1. BaTaNbO6 [Pmc2_1, orthorhombic]: PBEsol, at 300 K with vibrations atomic volume at 300 K with phonon contributions (PBEsol) 13.81 A^3/atom
2. Zr3Fe8Sn [P-4m2]: r²SCAN calculated energy band gap 0.00 eV
3. CsBiTi2O6 [P4/mmm, tetragonal]: PBE average volume per atom 16.5 A^3/atom
4. Tl2MgBr2Cl2 [I4/mmm, tetragonal]: r²SCAN+rVV10 density 5.51 g cm⁻³, energy above the convex hull of competing phases 15 meV/atom, cohesive energy of the solid 3.22 eV atom⁻¹
5. BaCeF6 [R-3, rhombohedral]: DD-r²SCANH with spin-orbit coupling minimum direct energy gap less the fundamental gap with the dielectric-dependent hybrid DD-r²SCANH 0.00 eV
6. NaSnF3 [P63mc]: HSE06 calculated energy band gap 5.32 eV
7. CaRh2Be2 [I4/mmm, tetragonal]: r²SCAN calculated energy band gap 0.00 eV
8. Ga3Po2Br5 [P1, triclinic]: r²SCAN+rVV10 density 5.12 g cm⁻³, energy above the convex hull of competing phases 60 meV/atom, cohesive energy of the solid 2.79 eV atom⁻¹
9. CaGeTe2 [P4/mmm, tetragonal]: r²SCAN+rVV10 net spin moment 0.00 Bohr magnetons per atom
10. rock-salt cadmium telluride: r²SCAN+rVV10 average volume per atom 27.6 A^3/atom [measured: CdTe (F-43m): volume = 34.01 Å³/atom (diffraction)]
11. Ba3In2O5F2 [I4/mmm]: HSE06 formation energy per atom -2.58 eV atom⁻¹
12. NaAlF4 (sodium tetrafluoroaluminate) [R-3m, rhombohedral]: r²SCAN, of the electrons alone, at long wavelengths RI 1.313, birefringence 0.009
13. InGa2AsTe3 [Cm, monoclinic], temperature: 300, bands: hse06, carriers: holes, doping: 19: perturbation theory (r²SCAN) ε∞ used in AMSET 10.4
14. GaS (gallium(II) sulfide) [C2/m, monoclinic]: r²SCAN+rVV10 lowest optical phonon frequency at Γ 112 cm⁻¹, frequency of the highest optical mode at the Γ point (LO–TO splitting included) 366 cm⁻¹
15. YBi(PO4)2 [I-4m2, tetragonal]: r²SCAN density 5.39 g cm⁻³, energy above the convex hull of competing phases 22 meV/atom, cohesive energy of the solid 5.66 eV atom⁻¹
16. ScCr3Se4S2 [C2/m, monoclinic]: r²SCAN+rVV10 net spin moment 0.00 Bohr magnetons per atom
17. NaLiMg2F6 [R3]: PBEsol electronic part of the relative permittivity (εel) 2.00, lowest optical phonon frequency at Γ 132 cm⁻¹, frequency of the highest optical mode at the Γ point (LO–TO splitting included) 588 cm⁻¹, Pekar factor 1/ε∞ − 1/ε_0 0.361
18. KNH2 (potassium amide) [P2_1/m, monoclinic]: optB86b-vdW net spin moment 0.00 Bohr magnetons per atom
19. Ca2RhH7 [Fm-3m]: HSE06 calculated minimum direct band gap 1.80 eV
20. SrSn2Se3 [P-3m1]: r²SCAN+rVV10 net spin moment 0.00 Bohr magnetons per atom
21. YNbP [Pnma, orthorhombic]: r²SCAN density 6.14 g cm⁻³, energy above the convex hull of competing phases 137 meV/atom, cohesive energy of the solid 5.76 eV atom⁻¹, D(EF) 0.45 per eV per atom
22. UBe14C8 [P-3m1, trigonal]: r²SCAN average volume per atom 7.4 A^3/atom
23. RaSn2P2 [P4_2mc, tetragonal], element: Ra: PBEsol, harmonic PBEsol frequency of the lowest zone-center optical mode (imaginary given as negative) 26 cm⁻¹, PBEsol wavenumber of the highest mode at q = 0 with no LO-TO correction 307 cm⁻¹, PBEsol frequency of the softest cell-doubling mode (negative values denote imaginary modes) 21 cm⁻¹, most negative imaginary-mode wavenumber calculated with the PBEsol functional (0 if none) 0 cm⁻¹, maximum phonon frequency (PBEsol) 321 cm⁻¹, average phonon wavenumber in GGA-PBEsol 146 cm⁻¹
24. ScHfOs2 [Fm-3m, cubic]: r²SCAN resistivity ρ at 300 K 5.7 micro-ohm cm
25. BaAc2AgO5 [P4/mbm]: r²SCAN formation energy per atom -2.65 eV atom⁻¹
26. TeO2 (tellurium dioxide) [P2_1/c, monoclinic]: r²SCAN electron density-of-states effective mass 0.77 m₀, minimum directional electron effective mass 0.36 m₀, heaviest principal electron mass 1.44 m₀, energy separation to the next conduction band at the CBM 0.83 eV, hole density-of-states effective mass 1.27 m₀, hole effective mass in the lightest direction 0.73 m₀
27. CsMgSb [P-6m2, hexagonal]: r²SCAN+rVV10 net spin moment 0.00 Bohr magnetons per atom
28. Os2B3 [P6_3/mmc, hexagonal]: r²SCAN absorption length at 30.4 nm (TDDFT) 23.3 nm, absorption length at 58.4 nm (TDDFT) 4.8 nm, reflectivity at 30.4 nm (TDDFT) 1.77 %, reflectivity at 58.4 nm (TDDFT) 43.9 %
29. Lu5YCu4 [P4/m, tetragonal]: r²SCAN net spin moment 0.00 Bohr magnetons per atom
30. BiTaO2F4 [I-4m2, tetragonal]: r²SCAN calculated energy band gap 2.54 eV
31. Ti6NiSbH [Pmm2, orthorhombic]: r²SCAN formation energy per atom -0.32 eV atom⁻¹
32. PbMoO4 (lead molybdate) [I4_1/amd, tetragonal]: r²SCAN+rVV10 formation energy per atom -1.94 eV atom⁻¹ [measured: PbMoO4 (wulfenite, I41/a): formation enthalpy = -1051.9 kJ/mol (298.15 K)]